First-principles data

phenacite-type germanium(IV) nitride was studied in DFT (PBE), where its average volume per atom equals 12.9 Å³ per atom.
Within PET-MAD-S 1.6 (machine-learned potential), Cs$_{2}$NaInI$_{6}$ [P4/mmm, #123] is found to have an average volume per atom of 44.7 Å³ per atom.
Within DFT (PBE), Co$_{3}$NiSi$_{8}$ [I4/mmm, #139] (+0.75% biaxial strain parallel to (001)) is found to have an average volume per atom of 13.0 Å³ per atom.
Within SevenNet-l3i5 (machine-learned potential), ScCu$_{3}$In$_{2}$O$_{6}$ [C2/m, #12] is found to have an average volume per atom of 13.8 Å³ per atom.
Within DFT (LDA), Sn$_{3}$S$_{5}$Se [P3m1, #156] (at 1 GPa) is found to have an average volume per atom of 21.4 Å³ per atom.
NiSi (nickel monosilicide) [Pmmn, #59] (uniaxial [010] strain of +1.2%) was studied in PET-OMat-S (machine-learned potential), where its average volume per atom equals 11.6 Å³ per atom. Measurements on unstrained NiSi (Pnma) find a volume of 12.09 Å³/atom (diffraction).
Within vdW-DF-cx, Sc5Al2P7 [C2/m] (+2% biaxial strain in the (010) plane) is found to have an average volume per atom of 18.5 Å³ per atom.
Within EAM (force field), Co (cobalt) [I4/mmm, #139] (remark: doubtful: it relaxed to a cell whose proportions differ from the given one's by over 8%) is found to have an average volume per atom of 11.1 Å³ per atom. Experiment gives Co (Fm-3m) a volume of 11.13 Å³/atom (diffraction).
Within MACE-MPA-0 (machine-learned potential), NaAuO$_{2}$ (sodium aurate) [C2/m, #12] is found to have an average volume per atom of 14.3 Å³ per atom.
ordered Mg$_{0.5}$Zn$_{0.5}$O [Pm, #6] was studied in DFT (PBE), where its average volume per atom equals 12.4 Å³ per atom.
ordered CuAl$_{0.25}$Ga$_{0.75}$O$_{2}$ [P$\bar{3}$m1, #164] was studied in DFT (PBE), where its average volume per atom equals 11.1 Å³ per atom.
Within DFT (PBEsol), Ca3Mn2O7 [Cmcm] is found to have an average volume per atom of 11.0 Å³ per atom. As measured, it has a volume of 11.21 Å³/atom (diffraction).
AlPS4 [I222] was studied in r²SCAN+D3(BJ), where its average volume per atom equals 24.2 Å³ per atom. Measurements on AlPS4 (P222) find a volume of 23.99 Å³/atom (diffraction).
ordered Sr$_{0.5}$Ca$_{0.5}$HfO$_{3}$ [P4/mmm, #123] was studied in SevenNet-0 (machine-learned potential), where its average volume per atom equals 14.0 Å³ per atom.
Ga$_{4}$As$_{3}$Bi [Pmm2, #25] (at 4 GPa) was studied in DFT (PBEsol), where its average volume per atom equals 23.3 Å³ per atom.
Within DFT (PBEsol), B2 AlRu is found to have an average volume per atom of 13.2 Å³ per atom. In the lab, it shows a volume of 13.39 Å³/atom (diffraction).